Computed values

We ran r2SCAN+rVV10 on Sr3(SH)4S (C2, no. 5) and found that its magnetic moment per atom is 0.00 Bohr magnetons per atom.

When HfGeTe4 (Cmc2_1, no. 36) is calculated with HSE06+D3, the magnetic moment per atom is 0.00 Bohr magnetons per atom.

When Nb5Bi (Cmmm) is calculated with DFT-r2SCAN, the magnetic moment per atom is 0.00 Bohr magnetons per atom.

We ran DFT-r2SCAN on Ca2Co4Ge3P (P4mm, no. 99) (remark: the magnetic order is undecided) and found that its magnetic moment per atom is 0.10 Bohr magnetons per atom.

When NaSrLaBr6 (P3, no. 143) is calculated with DFT-HSE06, the magnetic moment per atom is 0.00 Bohr magnetons per atom.

When Ti3O4 (I4/mmm) is calculated with DFT-r2SCAN, the magnetic moment per atom is 0.00 Bohr magnetons per atom.

We ran DFT-r2SCAN on DyFe2Ge2 (I4/mmm) (remark: 4f moments left out) and found that its magnetic moment per atom is 1.05 Bohr magnetons per atom. Experimentally, DyFe2Ge2 (I4/mmm) has a saturation moment per atom of 2.04 μB (in a saturating field, along c, 2 K, SQUID magnetisation at 55 kOe).

We ran DFT-PBEsol on SbSiTe3 (R-3, no. 148) and found that its magnetic moment per atom is 0.00 Bohr magnetons per atom.

We ran r2SCAN+rVV10 on ordered CdTe0.75S0.25 (P3m1, no. 156) and found that its magnetic moment per atom is 0.00 Bohr magnetons per atom.

We ran r2SCAN+rVV10 on Hg3Se2S (Cc, no. 9) and found that its magnetic moment per atom is 0.00 Bohr magnetons per atom.

When MnPt2Au (P4/mmm, no. 123) is calculated with DFT-r2SCAN (remark: the magnetic order is undecided), the magnetic moment per atom is 1.12 Bohr magnetons per atom.

We ran DFT-r2SCAN on Ho4SeS2 (R-3m) (remark: 4f moments left out) and found that its magnetic moment per atom is 0.00 Bohr magnetons per atom.